First-principles data

Compound & Symmetry & Case & measured & Theory & Result \\
\hline
TiTa4 & R-3m & -3.6% biaxial strain in the (0001) plane & - & DFT-HSE06 & volume per atom 17 Å^3/atom \\
AlB2-type NbB2 & #191 & - & band gap 0 eV (a metal, no gap) & vdW-DF3-opt2 & computed bandgap energy 0.0 eV \\
MgGeO3 ilmenite & - & uniaxially strained by -2% along [0001] & unstrained MgGeO3 (R-3): volume 9.67 Å³/atom (diffraction) & r2SCAN+D3(BJ) & volume per atom 9 Å^3/atom \\
La6Cu3Ni & #38 & - & - & DFT-HSE06 & density of states N(E) averaged over approximately E_F ± 0.2 eV 0.800 states/eV per atom \\